Simulation summary

* cesium copper trichloride (P6_122): r2SCAN+rVV10 largest atomic moment 0.58 μB, magnetisation 0.00 T, lead of parallel spins over the best other order -2.4 meV per magnetic atom; vs observed: ordered moment = 0.58 μB (for Cu, at 4.2 K, by neutron diffraction, on a single crystal)
* Rb2LiGdCl6 (Fm-3m): r2SCAN volume 28.1 Å³ per atom
* MnSr2O3Cl (P4/nmm): PBE largest atomic moment 3.15 μB, magnetisation 0.41 T, size of the spin polarisation at Fermi level 100 %, lead of parallel spins over the best other order 0.0 meV per magnetic atom
* quaternary Heusler AlCoMnV: r2SCAN density 6.92 g/cm³, energy above competing phases 91 meV/atom, cohesive energy 4.36 eV/atom
* ScMn3Co8Si4 (Pm-3m): r2SCAN largest atomic moment 3.09 μB, magnetisation 1.04 T, size of the spin polarisation at Fermi level 100 %
* cobalt tantalate (Fddd): r2SCAN+U largest atomic moment 2.60 μB, magnetisation 0.00 T, lead of parallel spins over the best other order -1 meV per magnetic atom
* La2MnRuO6 (P21/c): r2SCAN volume 12.3 Å³ per atom
* BaHS(OH) (Pnma): r2SCAN+rVV10 calculated least direct gap 4.29 eV